First-principles data

Compound & Space group & System & Theory & Remark & Result & expt. \\
\hline
monoclinic IrCoGeSi & P2$_1$ & - & DFT-PBEsol & - & ΔE$_f$ -0.45 eV atom⁻¹ & - \\
Al5N2P2As & R3m & - & DFT-r2SCAN & - & mean density of states in a window of roughly ±0.2 eV centred on E$_F$ 0.050 states/eV per atom & - \\
orthorhombic Pb$_3$ZrTi$_2$O$_9$ & Pmm2 & neutral missing oxygen atom (v$_\text{O}$) (site 2 of 6), 30-atom supercell & DFT-PBE & - & average displacement of first-nearest-neighbor atoms away from the defect site 0.094 angstrom; largest atomic shift in the host crystal 0.296 angstrom & - \\
orthorhombic AlGa$_3$Sb$_3$Bi & Pmm2 & - & PBE+D3(BJ) & doubtful: it includes the strain energy of another functional's geometry & ΔE$_f$ -0.05 eV atom⁻¹ & - \\
orthorhombic MgCO$_3$ & Pnma & - & DFT (LDA) & doubtful: it includes the strain energy of another functional's geometry & ΔE$_f$ -2.32 eV atom⁻¹ & MgCO3 (magnesite, R-3c): formation enthalpy = -1095.8 kJ/mol (298.15 K) \\
cubic ScB$_{12}$ (001) & - & 7.4 Å slab & r²SCAN+rVV10 & doubtful: it includes the strain energy of another functional's geometry & surface energy γ 4.33 J/m^2 & - \\
body-centered tetragonal In & - & - & DFT-r2SCAN & - & mean density of states in a window of roughly ±0.4 eV centred on E$_F$ 0.448 states/eV per atom & - \\
rhombohedral AgCu$_3$O$_2$ & R$\bar{3}$m & - & PBEsol+U+D3 & - & orientationally averaged effective hole mass (harmonic average) 1.473 mₑ; Voigt–Reuss–Hill shear modulus 6.69 GPa; polycrystalline Young's modulus (Hill) 19.64 GPa; C$_{11}$ 104.8 GPa; C$_{12}$ 84.16 GPa & - \\
orthorhombic ordered Si$_{0.5}$Ge$_{0.5}$ & Imm2 & antimony on the germanium site (Sb$_\text{Ge}$), 1-in-16 replacement & RPBE & doubtful: it includes the strain energy of another functional's geometry & substitutional energy 0.80 eV & - \\
rock salt YO (001) & - & 14.5 Å slab & DFT (LDA) & - & electron work function 3.20 eV & - \\
trigonal Si$_2$CGe (11$\bar{2}$0) & P3m1 & 8.7 Å slab & DFT-PBE & - & electron affinity (EA) 4.38 eV & - \\
monoclinic ordered AlAs$_{0.5}$Sb$_{0.5}$ (010) & Cm & 10.6 Å slab & DFT-PBEsol & - & surface energy γ 0.58 J/m^2 & - \\
beta-Si3N4 & P63/m & neutral Si vacancy, 28-atom cell & DFT-PBE & - & average displacement of first-nearest-neighbor atoms away from the defect site 0.133 angstrom; largest atomic shift in the host crystal 0.193 angstrom & - \\
LiIr3 & Imm2 & (100) surface, 8.0 Å film & DFT-PBEsol & - & average nearest-neighbour interatomic distance 2.540 angstrom; film thickness (nucleus to nucleus) 7.178 angstrom; shortest interatomic contact 2.446 angstrom & - \\
chalcopyrite CdGeAs2 & I-42d & - & PBE+D3+SOC & doubtful: so small a gap may close between the k-points & theoretical band gap E$_g$ 0.02 eV & band gap = 0.53 eV (0 K) \\
In3Cu5O4 & P2 & - & DFT-PBE & - & unit cell dimension a 4.530 angstrom; lattice constant b 7.356 angstrom; unit cell dimension c 6.311 angstrom; calculated density 5.798 g/cc; average nearest-neighbour interatomic distance 1.983 angstrom; interaxial angle β in the conventional cell 98.55 deg & - \\
tetragonal VCr$_5$Si$_2$ & P$\bar{4}$m2 & - & DFT (LDA) & doubtful: it includes the strain energy of another functional's geometry & energy of mixing ΔE$_{mix}$ (reference states: V$_3$Si and Cr$_3$Si, both in space group Pm$\bar{3}$n) -27.69 meV atom⁻¹ & - \\
rhombohedral ordered Sn$_{0.1}$Ge$_{0.7}$Si$_{0.2}$ & R3m & gallium on the silicon site (Ga$_\text{Si}$) (next to 4 Ge), x_Ga = 16.7% & DFT (LDA) & - & mean density of states in a window of roughly ±0.4 eV centred on E$_F$ 0.101 states/eV per atom & - \\
rhombohedral Sc$_4$AlGa$_3$O$_{12}$ & R3 & - & DFT-PBE & doubtful: it includes the strain energy of another functional's geometry & energy of mixing ΔE$_{mix}$ (reference states: ScAlO$_3$ and ScGaO$_3$, both in space group R32) 0.153 meV atom⁻¹ & - \\
trigonal SrMg$_2$Sb$_2$ & P$\bar{3}$m1 & neutral antimony antisite on the magnesium site (Sb$_\text{Mg}$), 30-atom supercell & DFT-PBE & - & theoretical HOMO-LUMO energy gap ΔE$_{HL}$ 0.000 eV & - \\
α-Ga$_2$O$_3$ (0001) & - & 9.0 Å slab & DFT-PBEsol & - & average nearest-neighbour interatomic distance 1.877 angstrom; film thickness (nucleus to nucleus) 6.845 angstrom; shortest interatomic contact 1.779 angstrom & - \\
antifluorite Na$_2$Te (110) & - & 12.9 Å slab & PET-OMat-S (machine-learned potential) & - & surface energy γ 0.26 J/m^2 & - \\
trigonal ordered Cd$_{0.5}$Zn$_{0.5}$S & P3m1 & - & DFT-PBEsol & - & unit cell dimension a 3.937 angstrom; unit cell dimension c 13.07 angstrom; calculated density 4.578 g/cc; average nearest-neighbour interatomic distance 2.390 angstrom; shortest interatomic contact 2.315 angstrom & - \\
rhombohedral SbFeO$_3$ & R3c & - & DFT-r2SCAN & - & maximum local spin moment 3.945 μB & - \\
collapsed tetragonal CaFe$_2$As$_2$ (100) & - & 5.9 Å slab & DFT (LDA) & doubtful & electron work function 4.10 eV & CaFe2As2 (122-type iron arsenide, I4/mmm): work function = 2.7 eV ((001) face, photoemission spectroscopy) \\
rhombohedral In$_3$GaSe$_2$S$_2$ & R3m & neutral missing sulfur atom (v$_\text{S}$) (site 2 of 2), 32-atom supercell & PBE+D3(BJ) & - & theoretical widest band gap in the vicinity of the Fermi level 0.470 eV; theoretical HOMO-LUMO energy gap ΔE$_{HL}$ 0.470 eV & - \\
tetragonal Mn$_2$CdSi & P4/mmm & - & DFT-PBEsol & - & volume per atom 13.4 Å³/atom & - \\
GaP & - & - & DFT-PBE & - & unit cell dimension a 5.501 angstrom & a = 5.45 Å (300 K) \\
monoclinic TiSnTe$_4$ & P2/m & neutral titanium antisite on the tin site (Ti$_\text{Sn}$), vs. pure elements, 24 atoms/cell & PBE+D3(BJ) & - & energy of formation -1.40 eV & - \\
orthorhombic ZrTiN$_2$Cl$_2$ & Pmm2 & nanosheet, 2-layer-thick film & DFT-PBE & doubtful & VBM depth below vacuum 5.96 eV & - \\
matlockite-type SrFBr (100) & - & 10.5 Å slab & DFT-PBEsol & - & VBM depth below vacuum 5.82 eV & - \\
vacancy-ordered double perovskite Cs2SnCl6 & Fm-3m & (110) surface, 11.0 Å film & vdW-DF-cx & - & theoretical band gap E$_g$ 2.60 eV & bulk Cs2SnCl6 (vacancy-ordered double perovskite, Fm-3m): band gap = 3.9 eV \\